First-principles data

crystal  symmetry  case  method  result  measured
Cs2Sr2BiAs  P4mm  temperature: 300  Boltzmann equation in PET-MAD, on a structure that the potential relaxed and DFT didn't  average κ_L at room temperature (MLIP, BTE) 0.85 W/m-K; largest principal value of the lattice thermal conductivity tensor at room temperature (machine learning interatomic potential, phonon BTE) 1.04 W/m-K; phonon thermal conductivity κ_ph in the direction where it is lowest, from the Boltzmann equation with an ML potential at room temperature 0.48 W/m-K; max-to-min anisotropy ratio of the phonon thermal conductivity at room temperature from BTE calculations with a machine-learned force field 2.16; isotropic average of κ_l at room temperature in the absence of isotopic disorder (MLFF-based Boltzmann transport calculation) 0.85 W/m-K; average phonon broadening relative to mode frequency at room temperature from the BTE with a machine-learning force field 2.7 %  -
PdTl₂F₄  P4/mmm, no. 123  -  DFT (r2SCAN)  volumetric mass density 6.81 g/cm^3; cohesive energy 3.40 eV/atom  -
SnCl2  Cm  -  r2SCAN+rVV10  cell volume per atom 26.2 A^3/atom  SnCl2 (Pnma): volume 26.49 Å³/atom (diffraction)
PtK₂I₄Cl₂  I4/mmm, no. 139  -  hybrid DFT (HSE06)  calculated smallest valence-to-conduction band separation at the same k-point 1.44 eV  -
AuNaCO₃  Cmmm, no. 65  -  HSE06+D3  formation energy from the elements -1.19 eV/atom  -
AlMg₂Si₂N₅  Cc, no. 9  -  DFT (r2SCAN)  calculated band gap 4.18 eV  -
Mn₃MgSb₂  P4/nmm, no. 129  -  DFT (r2SCAN)  volumetric mass density 6.02 g/cm^3; energy relative to competing phases 22 meV atom⁻¹; cohesive energy 2.98 eV/atom; density of states at the Fermi energy 0.31 per eV per atom  -
Ag₃SbS₄  R3c, no. 161  ion: Ag, by: vacancy, directions: 1  a learned potential (on structures that it relaxed and DFT didn't)  vacancy-mediated Ag migration barrier (MLIP) 0.38 eV  -
BiCoO3  Pnma  -  r2SCAN+U  cell volume per atom 11.8 A^3/atom  -
HP-bismuth oxide  -  -  r2SCAN+rVV10  net magnetization 0.00 μB/atom  -
NaBO2  Pnma  -  DFT (r2SCAN)  net magnetization 0.00 μB/atom  -
LiHS  Ama2  -  DFT-PBE  energy relative to competing phases -23 meV atom⁻¹; cohesive energy 3.09 eV/atom  -
PbBF₁₀P  P1, no. 1  -  r2SCAN+rVV10  cell volume per atom 12.2 A^3/atom  -
InTm₂  I4/mcm, no. 140  -  DFT (r2SCAN)  cell volume per atom 28.6 A^3/atom  InTm2 (P63/mmc): volume 26.58 Å³/atom (diffraction)
corundum-type V2O3  R-3c  -  DFT (r2SCAN)  volumetric mass density 5.02 g/cm^3; cohesive energy 6.22 eV/atom; density of states at the Fermi energy 0.369 per eV per atom  density 4.87 g/cm³ (corundum, given as specific gravity), cohesive energy 6.21 eV per atom (heats of formation)
α′-gallium(III) sulfide  Cc, no. 9  -  hybrid DFT (HSE06)  calculated band gap 2.95 eV  band gap 3.4 eV